BeNaAgSiSe$_4$ (I-4), I-4 order with 100% unlike pairs
functional: r2SCAN
calculated E$_{gap}$: 2.02 eV

ZrGe (F-43m)
functional: PBEsol
remark: doubtful: the gap is so narrow that the bands may be crossed or inverted
calculated smallest direct gap: 0.059 eV

GaAl$_3$BP$_5$ (R3m)
functional: PET-MAD-S 1.6 (machine-learned potential)
C44: 49.87 GPa
Voigt-Reuss-Hill Poisson ratio ν$_{VRH}$: 0.247
empirically estimated Vickers hardness: 8.239 GPa
isotropic aggregate V$_P$: 7.608 km/s
transverse acoustic velocity v$_T$ in polycrystalline form: 4.412 km/s
elastic-constant Debye temperature T$_D$: 548.8 K

orthorhombic perovskite BaTiO$_3$
functional: PBEsol
remark: without LO-TO splitting
ω$_{max}$(Γ): 518 cm^-1
lab value: highest zone-centre phonon = 532 cm⁻¹ (Raman scattering)